Crystal & Space group & System & Method & Remark & Result & observed \\
\hline
Na3Sb & P63/mmc & constrained to the Na3As lattice & PET-OMAD-S (machine-learned potential) & - & compression modulus 35 GPa & - \\
B2 FeCo & - & - & DFT-PBEsol & - & average volume per atom 11.1 Å3/atom & volume = 11.66 Å³/atom (diffraction) \\
ordered Sn0.125Ge0.125Si0.75 & Cm & +1.6% equibiaxial strain in (010) & PBE0@PBE & - & calculated electronic band gap 1.37 eV & - \\
ScGaO3 & R-3c & - & DFT-PBE & - & lowest q = 0 optical phonon frequency ν_opt (minus sign if imaginary) -75.27 cm-1 & - \\
C15 ZrMn2 & Fd-3m & - & WC & - & net magnetization 0.47 μB/atom & - \\
AlPdLi2 & F-43m & - & DFT-PBE & without LO-TO splitting & maximum zone-center phonon frequency (no LO-TO splitting) 423 cm-1 & - \\
ordered GaSe0.5S0.5 & - & 2D slab & DFT-PBEsol & without LO-TO splitting & maximum zone-center phonon frequency (no LO-TO splitting) 346 cm-1 & - \\
TiBi2MgO6 & R-3 & - & revPBE & - & electron effective mass 0.46 m_0 & - \\
Zr4NbN5 & R-3m & - & DFT-PBE & - & mean density of states in a window of roughly ±0.2 eV centred on E_F 0.364 states/eV per atom & - \\
PbCuAg2 & Pmn21 & - & PET-OMAD-S (machine-learned potential) & - & average volume per atom 18.2 Å3/atom & - \\
ZnBeSe2 & P3m1 & shear strain of +3% between the [1-100] and [0001] directions & DFT-PBEsol & - & lowest q = 0 optical phonon frequency ν_opt (minus sign if imaginary) 70.40 cm-1 & - \\
RuW2NbO8 & Cmmm & - & DFT-PBE & - & average volume per atom 11.4 Å3/atom & - \\
cubic PbHfO3 & Pm-3m & - & r²SCAN+rVV10 & - & ΔE_f -2.78 eV atom⁻¹ & - \\
SnSi7C8 & Pm & - & DFT-PBEsol & - & compression modulus 208 GPa & - \\
Al2Ga3ScN6 & P3m1 & - & DFT (LDA) & doubtful: it includes the strain energy of another functional's geometry & ΔE_f -1.29 eV atom⁻¹ & - \\
Al3Sb2As & I-4m2 & - & DFT-PBE & doubtful & average electronic part of the relative permittivity 12.01 & - \\
AlAg5Y2 & R-3m & - & DFT-PBE & - & calculated electronic band gap 0.00 eV & - \\
SrCaNF & R3m & - & HSE06@PBE & - & calculated smallest direct gap 2.973 eV & - \\
ordered Ga0.5Al0.5Sb & Pmc21 & - & HSE06@PBE & - & calculated smallest direct gap 0.952 eV & - \\
ordered GaP0.5Sb0.5 & P-4m2 & +0.5% equibiaxial strain in (001) & PBE0 & - & calculated smallest direct gap 1.565 eV & - \\
ordered PbS0.6Te0.4 & I-4m2 & - & DFT-PBE & - & average volume per atom 41.1 Å3/atom & - \\
Bi2Te2S & - & sheet, +4% biaxial strain in its plane & DFT-PBE & - & mean nearest-neighbor separation 3.079 Å; thickness d from the bottommost to the topmost atom 6.792 Å; distance from sulfur to the closest atom in its first coordination shell 3.072 Å; longest S–X distance (X = first-shell neighbor) 3.072 Å & - \\
CrMoB2 & I41md & - & DFT (LDA) & - & mean density of states in a window of roughly ±0.2 eV centred on E_F 0.491 states/eV per atom & - \\
NiCo2Fe & P2/m & constrained to the FeCo2Pd lattice & optB86b-vdW & - & mean density of states in a window of roughly ±0.2 eV centred on E_F 1.006 states/eV per atom; mean Fermi velocity ⟨v_F⟩ 2.718 10⁵ m/s; spin polarisation near the Fermi level -67.58 %; maximum atom-resolved spin moment 2.698 μB & - \\